DFT results

orthorhombic DyScSe3 (space group Pnma), (101)-oriented surface by r²SCAN+rVV10 -> surface energy 0.8 J/m²
stannite-type Cu2S4SiZn by DFT-HSE06 -> atomic volume 18 Å3/atom; vs experiment: Cu2S4SiZn (Pmn21): volume 18.26 Å³/atom (296 K, diffraction)